Within DFT-PBE, Hg substituting for Al in In2GaAlO6 [R3] (1 in 4) is found to have a calculated maximum gap around the Fermi energy of 0.869 eV and a calculated energy gap between occupied and unoccupied states of 0.000 eV.

Within DFT-r2SCAN, WMo2Si6 [C222] is found to have an average volume per atom of 13 Å³/atom.

NaCl-type CaSe (001) (8.8 Å thick film) was studied in DFT-r2SCAN, where its average nearest-neighbor distance equals 2.934 Å, its film thickness measured between the outermost atomic centers equals 6.026 Å and its smallest interatomic separation equals 2.895 Å.

A (010) film of TiRe (about 9 Å thick ({110} on the underlying cubic axes), with Al for the outermost Ti) was studied in DFT-PBE, where its calculated band-gap energy equals 0.0 eV.

Within SevenNet-l3i5 (machine-learned potential), the (010) surface of YIn2GaN4 [Cm] (3.6 Å film) is found to have a surface energy of 0.9 J/m2.

Within CHGNet 0.3.0 (machine-learned potential), Y2Sc2Si3 [P-6m2] is found to have an average volume per atom of 25 Å³/atom.

Within DFT-PBEsol, Se substituting for P (next to 4 Al) in GaAl4P5 [I-4] (1 in 15) is found to have a lattice parameter along the a axis of 8.631 Å, a c of 5.497 Å, an avg. dopant–NN distance (4 neighbors) of 2.517 Å and a relative change in mean atomic volume of 0.349 %.

Within DFT-r2SCAN, B_N (next to 1 Hf, 1 Ti and 4 Zr) in ordered Hf0.2Zr0.4Ti0.4N [Cm] (1 of 15 replaced) is found to have a ΔE_sub of 2.6 eV.

Within DFT (LDA), Se_P (site 1 of 3) in a sheet of GeP (1 of 18 replaced) (remark: doubtful) is found to have a ΔE_sub of 0.5 eV.

FeCo3 (111) [Pm-3m] (8.0 Å thick film) was studied in DFT-PBEsol, where its total magnetic moment per atom equals 1.9 μ_B/atom.

Within DFT-PBE, ordered Cd0.5Zn0.5MoO4 [P2] (remark: doubtful) is found to have a hole effective mass mh* harmonically averaged over directions of 1.819 m_e.

Within DFT-PBE, LaGaSc2O6 [R3] is found to have a lattice parameter along the a axis of 5.478 Å and a c of 14.23 Å.

The (010) surface of HfZrTiN3 [Imm2] (4.5 Å film) was studied in DFT-r2SCAN (remark: doubtful), where its density of states within about 0.2 eV of the Fermi energy equals 0.494 states/eV per atom.

Experimentally, PtBi2 (Pa-3) has a volume of 25.09 Å³/atom (diffraction). pyrite-type PtBi2 was studied in DFT-PBEsol, where its average volume per atom equals 25 Å³/atom.

Within DFT-PBEsol, the (110) surface of PdNi3 [Pmmm] (4.1 Å film) is found to have a surface energy of 2.0 J/m2.

Experiment gives AlAs (F-43m) an ionisation energy of 6 eV. zinc blende AlAs (110) [F-43m] (18.1 Å thick film) was studied in PBE+D3, where its VBM depth below vacuum equals 5.3 eV.

P substituting for N (site 3 of 4) in Ga5ScN6 [R3] (1 in 12) was studied in DFT-r2SCAN, where its lattice parameter along the a axis equals 5.698 Å, its c equals 16.00 Å, its avg. dopant–NN distance (4 neighbors) equals 2.253 Å and its relative change in mean atomic volume equals 5.524 %.

Within PET-OMat-S (machine-learned potential), Pb_Ge (next to 4 Si) in ordered Si0.5Ge0.5 [P-3m1] (1 of 16 replaced) is found to have a ΔE_sub of 1.3 eV.

ordered NbAs1.5P0.5 [C2/m] was studied in DFT-PBE, where its heat of formation equals -0.6 eV per atom.

A neutral Se vacancy in InGaSeTe [P-6m2] (32-atom cell, from the pure elements) was studied in PBE+D3(BJ), where its formation enthalpy equals 2.5 eV.

Within PET-OMat-S (machine-learned potential), hcp Hf (0001) (12.6 Å thick film) is found to have a surface energy of 1.8 J/m2.

In the lab, TiO2 (phase not stated) shows a band gap of 3.2 eV (bulk). TiO2 [I-42d] was studied in DFT-PBEsol, where its calculated band-gap energy equals 3.3 eV.

ordered Al0.5In0.5P0.5As0.5 [I212121] was studied in DFT-PBE, where its heat of formation equals -0.4 eV per atom.

A two-dimensional (2D) nanosheet of NbW3S8 [Cm] (2 layers thick) was studied in rev-vdW-DF2, where its energy of cleavage equals 0.4 J/m2.